Computed values

rhombohedral CuSnTeSe in R3m, #160 by DFT-PBE → volume 23.6 Å³ per atom
8H-silicon carbide by r2SCAN+D3(BJ) → mean electron mass 0.38 electron masses [expt.: SiC (phase not stated): electron mass 0.6 m_e]
rhombohedral aluminum carbide in R-3m, #166, +1.5% biaxial strain parallel to (11-20) by DFT-PBEsol → lowest optical phonon at the zone centre (negative if imaginary) 166.6 cm⁻¹, mean electronic relative permittivity 8.239, long-wavelength refractive index (mean over directions) 2.870 [expt.: unstrained Al4C3 (hexagonal, R-3m): refractive index 2.7 (at 589 nm)]
Ta2O5 in I4/mmm, at 1.5 GPa by PET-OMAD-S (machine-learned potential) → volume 18.6 Å³ per atom [expt.: Ta2O5 (Pmmm) at ambient pressure: volume 12.73 Å³/atom (diffraction)]
orthorhombic CaSrTi2O6 (calcium strontium titanium oxide) in Pmm2, #25, -1.5% biaxial strain parallel to (001) by PET-OMat-S (machine-learned potential) → volume 12.6 Å³ per atom
monoclinic Hf4S5TeSe2 in Cm, #8 by SCAN (remark: doubtful: it includes the strain energy of another functional's geometry) → energy of formation -1.57 eV per atom
zincblende aluminum phosphide in F-43m, #216 by DFT-PBE → static permittivity 10.4 [expt.: static permittivity 9.8 (300 K)]
monoclinic Ga3AlAs3Sb in Pm, #6 by DFT-PBEsol → lattice constant a 7.081 Å, lattice constant b 4.091 Å, lattice constant c 7.089 Å, density 4.995 g/cm³, mean distance to the nearest neighbour 2.477 Å, β of the conventional cell 109.4 °
tetragonal Hg4STe3 in P-4m2, #115 by Stillinger-Weber (force field) → elastic constant C44 19.42 GPa, Poisson's ratio (Hill average) 0.350, longitudinal speed of sound in a polycrystal 2.914 km/s, transverse speed of sound in a polycrystal 1.401 km/s, elastic Debye temperature 148.8 K
hexagonal In2ZrN2S2 in P-6m2, #187 by rSCAN → calculated band gap 0.00 eV
8H-zinc sulfide, +1.6% (0001) biaxial strain, out-of-plane dimension fixed by DFT-r2SCAN → hole mass (harmonic mean over directions) 0.438 m_e, energy relative to the unstrained cell 5.476 meV/atom, mean in-plane stress, positive in tension 2.940 GPa [expt.: unstrained ZnS (phase not stated): hole mass 0.58 m_e]
Mg2TlInH6 in P4/mmm, +3.6% biaxial strain in the (100) plane by DFT-PBE → energy relative to the unstrained cell 6.410 meV/atom, mean in-plane stress, positive in tension 2.212 GPa
tetragonal scandium niobate (ScNbO4) in P-4m2, #115 by DFT-PBE → calculated band gap 1.90 eV [expt.: ScNbO4 (monoclinic wolframite-type, P2/c): band gap 4.8 eV (powder, UV-vis diffuse reflectance)]
K4CrPtF12 in R-3m by PBE+U → largest spin moment on one atom 1.767 μB
CaCoCO2 in P4/mmm by CHGNet 0.3.0 (machine-learned potential) → elastic constant C44 25.30 GPa, Poisson's ratio (Hill average) 0.347, longitudinal speed of sound in a polycrystal 6.871 km/s, transverse speed of sound in a polycrystal 3.328 km/s, elastic Debye temperature 507.0 K
Na4SSe in P4/mmm, -1% biaxial strain in the (001) plane by DFT-PBEsol → calculated smallest direct gap 2.186 eV